Computed values

At the r2SCAN level, Y15AlGe16O56 [Cm] shows a V/N of 11.0 Å³ per atom.
At the vdW-DF3-opt2 level, Sr [Fm-3m] shows a V/N of 51.8 Å³ per atom. As measured, Sr (Fm-3m) has a volume of 56.32 Å³/atom (diffraction).
According to r2SCAN, Al2 Ir1 Os1 [No. 225] has a V/N of 13.4 Å³ per atom.
According to r2SCAN, Ag2 Ge1 Mg1 S4 [No. 82] has a V/N of 22.4 Å³ per atom.
According to r2SCAN+rVV10, Ag16 Re1 S16 Sn7 Te8 [No. 42] has a V/N of 26.4 Å³ per atom.
According to r2SCANh, Ag16 B8 Bi1 Ga7 S32 [No. 1] (spin polarization neglected) has a V/N of 19.0 Å³ per atom.
According to r2SCAN, BaMg2Sb2 [P-3m1] has a V/N of 32.6 Å³ per atom. In the lab, it shows a volume of 31.92 Å³/atom (diffraction).
At the r2SCAN+rVV10 level, rhombohedral chromic bromide shows a V/N of 26.5 Å³ per atom. Experiment gives it a volume of 25.74 Å³/atom (diffraction).